Calculated properties

a BaPtSi3(100) slab [#107] (8.8 Å thick layer) was studied in r2SCAN, where its E_surf equals 0.86 J/m2.
a Ca3H2I4(100) slab [#139] (8.9 Å thick layer) was studied in PBEsol, where its ionisation energy equals 6.23 eV.
Cl substituting for Br (Cl(Br)) in Cs2SnBr2I4 [#139] (1-in-8 replacement) was studied in LDA, where its substitution energy E_sub equals -0.13 eV.
Within PET-OMat-S (machine-learned potential), HfZrNbN3 [I4mm] is found to have a formation enthalpy of -1.55 eV per atom.
Within r2SCAN, ZrO2 [#137] (remark: doubtful) is found to have a hole effective mass (harmonic mean over directions) of 1.573 m0.
Within LDA, BaTl2 [#194] (remark: doubtful: it includes the strain energy of another functional's geometry) is found to have a formation enthalpy of -0.50 eV per atom.
The (100) surface of Ag2Se [Cmcm] (9.0 Å film) was studied in LDA, where its E_surf equals 0.32 J/m2.
an In2AlN3(100) slab [#36] (5.1 Å thick layer) was studied in PBEsol, where its CBM depth below vacuum equals 4.50 eV.
Within rVV10, a sheet of HfS2 [P63/mmc] (1 layer) is found to have a cleavage energy E_cl of 0.36 J/m2.
Tl8C4Te2SeS [#160] was studied in AM05, where its theoretical VBM–CBM gap equals 0.00 eV.
Within r2SCAN, an YPtSb(110) slab [#216] (6.9 Å thick layer) (remark: doubtful) is found to have a vacuum work function of 3.67 eV.
Within PBEsol, Hf2Ti6C5 [#166] is found to have a volume per atom of 12.7 Å³ per atom.
Within PBE0@PBE, a nanosheet of SnSO4 is found to have an ionisation energy of 9.14 eV.
Hg substituting for Al (Hg(Al)) (next to 1 As and 3 Sb) in In2Al2SbAs3 [#160] (1-in-8 replacement) was studied in PBEsol, where its lattice constant a equals 4.241 Å, its unit-cell parameter c equals 42.14 Å, its mean dopant–neighbour distance over the 4 closest atoms equals 2.701 Å and its relative change in volume per atom equals 0.824 %.
Within LDA, In substituting for Pb (In(Pb)) in A15 Nb3Pb [#223] (25% In substitution) (remark: doubtful) is found to have a density of states within about 0.4 eV of the Fermi energy of 1.171 states/eV per atom.
Within rev-vdW-DF2, Hf2SSe2Te [#156] (remark: doubtful) is found to have a density of states within about 0.4 eV of the Fermi energy of 0.158 states/eV per atom.
Within GFN1-xTB (tight binding), Sb substituting for Se (site 1 of 4) in NbMo3S4Se4 [Pm] (25% Sb) (remark: doubtful: it relaxed to a cell whose proportions differ from the given one's by over 8%) is found to have a density of states within about 0.4 eV of the Fermi energy of 0.462 states/eV per atom.
Within PET-OMat-S (machine-learned potential), a W2GeSi(11-20) slab [#187] (6.3 Å thick layer) is found to have an E_surf of 1.49 J/m2.
Within PBE, a nanosheet of TaMoSe4 is found to have a lattice constant a of 3.405 Å, a cell parameter along the b axis of 5.907 Å and a vertical height h between the lowest and highest atoms of 3.350 Å.
Within r²SCAN+D3(BJ), TiMoS3Se [#156] is found to have a lattice constant a of 3.281 Å and a unit-cell parameter c of 12.27 Å.
a BeZnO2(110) slab [#122] (4.6 Å thick layer) was studied in PBE, where its ionisation energy equals 6.24 eV.
Within PBEsol, an alpha-cristobalite SiO2(001) slab (8.7 Å thick layer) is found to have a theoretical smallest direct gap of 3.647 eV. Measurements on bulk SiO2 (P42/mnm) find an optical gap of 8.75 eV (single crystal, 290 K, optical absorption threshold).
Within PBE, Zn2SiGeN4 [#7] (remark: doubtful: it includes the strain energy of another functional's geometry) is found to have a formation enthalpy of -0.48 eV per atom.
Within PBEsol, a neutral O interstitial in CoNiB [Ima2] (24-atom cell) is found to have a largest host-atom relaxation distance of 0.198 Å.
Within WC, Cl substituting for O (site 3 of 4) in YBa2Cu3O7 [Pmmm] (14.3% Cl) (remark: doubtful) is found to have a density of states within about 0.4 eV of the Fermi energy of 0.477 states/eV per atom.
Zr2Pt3S3Se7 [#156] was studied in r²SCAN+D3(BJ), where its density of states within about 0.4 eV of the Fermi energy equals 0.109 states/eV per atom.
Within PBEsol, the (010) surface of RhMnS4 [P21/c] (11.0 Å film) (remark: doubtful: the gap is so narrow that the bands may be crossed or inverted) is found to have a theoretical smallest direct gap of 0.238 eV.
a NbWMo(100) slab [#42] (6.4 Å thick layer) was studied in PBE, where its mean nearest-neighbour (NN) spacing equals 2.605 Å, its separation of the film's two opposite outermost atomic planes equals 4.888 Å and its closest atom–atom distance equals 2.565 Å.
CdHg2ZnTe4 [#82] was studied in PBE0+D3(BJ), where its theoretical widest band gap in the vicinity of the Fermi level equals 1.509 eV and its theoretical HOMO-LUMO gap equals 1.509 eV.
ZrIn3N4 [#221] was studied in PBE, where its bulk modulus K equals 163 GPa.
Within revPBE, a CoAg(11-20) slab [#166] (9.5 Å thick layer) is found to have a density of states within about 0.2 eV of the Fermi energy of 1.075 states/eV per atom, a spin polarization ratio near the Fermi energy of -71.22 % and a largest local spin magnetic moment μ_spin of 1.954 Bohr magnetons.
A film with its surfaces parallel to the (001) planes of CaMoO4 (approximately 8 Å thick, with S on the outermost O sites) was studied in PBEsol, where its mean nearest-neighbour (NN) spacing equals 1.966 Å, its vertical height h between the lowest and highest atoms equals 8.804 Å and its distance from a substituted site to the nearest host atom in the film equals 2.167 Å.